Simulation summary

formula; symmetry; system; experiment; method; remark; result
LiMg2CoO4; Cmmm; -; -; r²SCAN+rVV10; -; formation energy per atom -2.4 eV/atom
ThS; No. 225; -; formation enthalpy -94.5 kcal/mol, or -2.05 eV/atom (single crystal, 298 K); r²SCAN+rVV10; -; formation energy per atom -2.1 eV/atom
BaP8; No. 2; -; -; strained cells' levels (r²SCAN, without spin-orbit coupling); -; DP constant for holes 0.8 eV
hexagonal MgB2; -; -; formation enthalpy -51.5 kJ/mol (calorimetry); r²SCAN; -; formation energy per atom -0.2 eV/atom
NiHoSi3; No. 65; -; -; r²SCAN; -; mean atomic volume 16 A^3/atom
VNbO5; No. 63; -; -; r²SCAN; -; magnetization M 0.0 Bohr magnetons per atom
Nb6Zr3Ge2C7; No. 166; -; -; GGA-PBEsol; -; "mean linear thermal expansion coefficient at 300 K (full QHA, PBEsol) 6.4 ×10⁻⁶ K⁻¹; PBEsol thermal expansion mode cancellation ratio −α_neg/α_pos at 300 K 0.0 %"
InMg2Li2; No. 160; wavelength: 300, thickness: 10; -; PBEsol, from the optical spectrum; -; ħω_p (Drude) 5.34 eV
CdThSe3; Cmcm; -; -; r²SCAN; -; "ρ_calc 7.45 g/cm3; formation energy with respect to competing phases 31 meV per atom; E_coh 4.41 eV/atom"
BeLiF3; No. 148; -; -; r²SCAN+rVV10; without LO-TO splitting; highest phonon wavenumber at q = 0 (without LO–TO splitting) 970 cm⁻¹
TaTiS4; No. 10; wavelength: 633, thickness: 10; -; r²SCAN; -; "chroma 19; solar absorptivity of a planar surface 63 %; visible light transmittance of a film 10 nm thick 49 %; hyperbolic bandwidth 0.46 eV; reflectivity difference ΔR between polarisations at λ = 633 nm 19 points"
NaZrCl4; P2/m; -; -; HSE06+D3; -; mean atomic volume 24 A^3/atom